Calculated properties

In experiments on CaPd2As2 (I4/mmm), the band gap is 0 eV (a metal, no gap). When CaPd2As2 in I4/mmm is calculated with r²SCAN, the calculated band gap is 0.00 eV. When PdNi2Sn in Fm-3m is calculated with GGA-PBE, the density of states within about 0.2 eV of the Fermi level is 0.623 states/eV per atom and the mean Fermi velocity is 5.443 10⁵ m/s. We ran GGA-PBEsol on HfMoO5 in I4mm (at 2.5 GPa) and found that its change in volume is -1.879 %. When Fe2Mo in P6_3/mmc (+2% biaxial strain in the (10-10) plane) is calculated with EAM (force field), the volume is 13.4 Å³ per atom. When Ru2PtNi in C2/m is calculated with GGA-PBEsol, the density of states within about 0.2 eV of the Fermi level is 1.490 states/eV per atom and the mean Fermi velocity is 2.991 10⁵ m/s. When W2TaN3 in Immm is calculated with r²SCAN (remark: doubtful: it includes the strain energy of another functional's geometry), the formation energy is -0.20 eV per atom. When jadeite (NaAlSi2O6) (+1.5% biaxial strain in the (001) plane) is calculated with GGA-PBE, the hole mass (harmonic mean over directions) is 2.593 m_e, the energy relative to the unstrained cell is 3.082 meV/atom and the mean in-plane stress, positive in tension is 3.313 GPa. When MgPbO2 in P4mm is calculated with MACE-MPA-0+D3(BJ) (machine-learned potential), the shear modulus (Hill average) is 20.82 GPa, the Young's modulus (Hill average) is 54.30 GPa, the elastic constant C11 is 125.2 GPa, the elastic constant C12 is 92.03 GPa, the elastic constant C13 is 20.16 GPa and the elastic constant C33 is 33.05 GPa. When In3GaSb4 in Cm is calculated with PBEsol+D3, the calculated band gap is 0.00 eV. We ran PBE+D3(BJ) on WSnS4 in Pmma (-0.5% uniaxial strain along [010]) and found that its volume is 19.9 Å³ per atom. When MoReS2Se2 in P-6m2 (at 6 GPa) is calculated with PBE+D3(BJ) (remark: doubtful: the cells may be in different spin or electronic states, so their differences needn't come from the stated change), the density of states at the Fermi level is 0.737 states/eV per atom. We ran PET-OMAD-S+D3(BJ) (machine-learned potential) on ε-InSe in P-6m2 (+1.5% biaxial strain in the (0001) plane) and found that its energy relative to the unstrained cell is 3.231 meV/atom and its mean in-plane stress, positive in tension is 1.187 GPa. When ordered Hf0.2Zr0.8O2 in R-3m is calculated with GGA-PBEsol, the hole mass (harmonic mean over directions) is 0.711 m_e. When a free-standing 2D crystal of TaMoSe4 (-2.4% biaxial strain in its plane) is calculated with GGA-PBE, the density of states within about 0.2 eV of the Fermi level is 0.641 states/eV per atom. When unstrained NbO2 (I41/a) is measured, the density is 5.9 g/cm³ (X-ray). We ran r²SCAN on niobium(IV) oxide in C2/m (+2.4% biaxial strain in the (100) plane) and found that its lattice constant a is 12.99 Å, its lattice constant b is 3.960 Å, its lattice constant c is 7.002 Å, its density is 4.995 g/cm³, its mean distance to the nearest neighbour is 1.942 Å and its longest distance from Nb to its first shell of neighbours is 2.521 Å. We ran GGA-PBE on Sb4GaVO10 in Cm (-2.4% biaxial strain in the (001) plane) (remark: doubtful) and found that its mean electron effective mass is 3.59 electron masses.